Computed values

[DFT (PBEsol)] tetragonal Na2HgO2 (I4/mmm), -1.5% (001) biaxial strain (remark: doubtful): harmonic mean of the directional hole effective masses = 2.558 m_0
[DFT-LDA] O3-type NaCoO2, +0.5% (0001) biaxial strain (remark: doubtful): harmonic mean of the directional hole effective masses = 4.755 m_0
[GLLB-SC] half-Heusler HfPtGe: harmonic mean of the directional hole effective masses = 0.308 m_0
[DFT (PBE)] cubic BaF2 (Fm-3m) (remark: doubtful): harmonic mean of the directional hole effective masses = 3.966 m_0
[WC] AlBAs2 (P-4m2), +2% biaxial strain in the (001) plane: harmonic mean of the directional hole effective masses = 0.212 m_0
[r2SCAN meta-GGA] Cs2AgSbCl6 double perovskite (Fm-3m), +2.4% (111) biaxial strain: harmonic mean of the directional hole effective masses = 0.427 m_0, strain energy per atom = 3.820 meV atom⁻¹, average in-plane normal stress (+ tensile, − compressive) = 0.900 GPa
[DFT (PBE)] ScInN2 (R3m): harmonic mean of the directional hole effective masses = 0.928 m_0, modulus of rigidity (Hill average) = 46.64 GPa, Hill Young's modulus EH = 125.2 GPa, single-crystal elastic constant C11 = 219.7 GPa, single-crystal elastic constant C12 = 103.5 GPa
[DFT (PBEsol)] rhombohedral ZnSiN2 (R3m): harmonic mean of the directional hole effective masses = 0.581 m_0, modulus of rigidity (Hill average) = 92.95 GPa, Hill Young's modulus EH = 239.2 GPa, single-crystal elastic constant C11 = 337.0 GPa, single-crystal elastic constant C12 = 123.5 GPa
[DFT-LDA] hexagonal CdS (P6_3mc), using the CdSe cell parameters: harmonic mean of the directional hole effective masses = 0.256 m_0; vs expt.: unstrained CdS (wurtzite, P63mc): hole mass = 0.8 m_e
[PBE+D3(BJ)] B3N2P (Imm2) (remark: doubtful): harmonic mean of the directional hole effective masses = 0.377 m_0
[DFT (PBEsol)] rhombohedral Ca2PI (R-3m), (11-20) biaxial strain, ε∥ = -2.4%, ε⊥ = 0: harmonic mean of the directional hole effective masses = 0.619 m_0, strain energy per atom = 9.879 meV atom⁻¹, average in-plane normal stress (+ tensile, − compressive) = -2.355 GPa
[DFT-LDA] InAlP2 (P3m1): harmonic mean of the directional hole effective masses = 0.292 m_0
[DFT (PBE)] trigonal Ga2BP3 (P3m1): harmonic mean of the directional hole effective masses = 0.232 m_0
[rev-vdW-DF2] tetragonal BInN2 (I-42d) (remark: doubtful): harmonic mean of the directional hole effective masses = 0.893 m_0
[DFT (PBEsol)] orthorhombic Si2P2O (Cmc2_1): harmonic mean of the directional hole effective masses = 0.693 m_0, modulus of rigidity (Hill average) = 36.73 GPa, Hill Young's modulus EH = 81.96 GPa, Poisson's ratio (Voigt–Reuss–Hill average) = 0.116, vL (polycrystal) = 5.845 km/s
[DFT (PBEsol)] cubic TiSiO4 (F-43m) (remark: doubtful): harmonic mean of the directional hole effective masses = 1.632 m_0
[DFT (PBE)] rock-salt SrS (Fm-3m), +3% shear strain between [001] and [110]: harmonic mean of the directional hole effective masses = 0.575 m_0, strain energy per atom = 2.117 meV atom⁻¹, shear stress τ = 0.805 GPa
[r2SCAN meta-GGA] tetragonal ordered Sn0.5Ge0.25Si0.25 (P-4m2) (remark: doubtful: the gap is so narrow that the bands may be inverted): harmonic mean of the directional hole effective masses = 0.042 m_0
[DFT (PBEsol)] tetragonal Ga2AlAs3 (I-4m2), +1.5% [100] uniaxial strain: harmonic mean of the directional hole effective masses = 0.116 m_0, strain energy per atom = 1.650 meV atom⁻¹, uniaxial normal stress (compression negative) = 1.566 GPa
[DFT (PBE)] tetragonal NaAgBr2 (P4/mmm): harmonic mean of the directional hole effective masses = 0.651 m_0, ΔE_mix vs. Fm-3m AgBr and Fm-3m NaBr = 0.751 meV atom⁻¹
[GLLB-SC] PbSb2O6-type SrSb2O6 (P-31m) (remark: doubtful): harmonic mean of the directional hole effective masses = 5.103 m_0
[DFT (PBEsol)] BeZn2S3 (P3m1): harmonic mean of the directional hole effective masses = 0.429 m_0, modulus of rigidity (Hill average) = 40.15 GPa, Hill Young's modulus EH = 103.8 GPa, single-crystal elastic constant C11 = 140.5 GPa, single-crystal elastic constant C12 = 55.35 GPa
[DFT (PBEsol)] zinc-blende BN: harmonic mean of the directional hole effective masses = 0.518 m_0, modulus of rigidity (Hill average) = 388.5 GPa, Hill Young's modulus EH = 873.3 GPa, single-crystal elastic constant C11 = 792.7 GPa, single-crystal elastic constant C12 = 184.3 GPa, single-crystal elastic constant C44 = 457.5 GPa; vs expt.: shear modulus = 405 GPa (cubic, polycrystal, 298 K, binderless sintered, grain size 2-12 um), Young's modulus = 850 GPa (cubic, ceramic, 298 K), C11 = 820 GPa, C12 = 190 GPa (cubic (c-BN)), C44 = 480 GPa (cubic)
[PBE+D3] B1 NaF (remark: doubtful): harmonic mean of the directional hole effective masses = 2.474 m_0